| Compound | Space group | experimental value | Functional | Volume per atom [Å^3/atom] |
|---|---|---|---|---|
| orthorhombic CrSb2 | Pnnm | volume 22.59 Å³/atom (diffraction) | rVV10 | 24 |
| wurtzite InN | P63mc | volume 15.39 Å³/atom (diffraction) | r2SCAN+D3 | 15 |
| monoclinic Pr2Te4O11 | C2/c | volume 15.30 Å³/atom (diffraction) | r2SCAN+rVV10 | 15 |
| orthorhombic HgYCsSe3 | Cmcm | volume 30.65 Å³/atom (153 K, diffraction) | SCAN | 32 |
| BaCuSF | P4/nmm | - | BLYP | 21 |
| tetragonal CuSr2O2Br2 | I4/mmm | volume 19.50 Å³/atom (diffraction) | GGA-PBE | 22 |
| rhombohedral Sb2Te3 | R-3m | volume 31.97 Å³/atom (302 K, diffraction) | r2SCANh | 34 |
| zabuyelite (Li2CO3) | C2/c | volume 9.74 Å³/atom (diffraction) | GGA-PBEsol | 10 |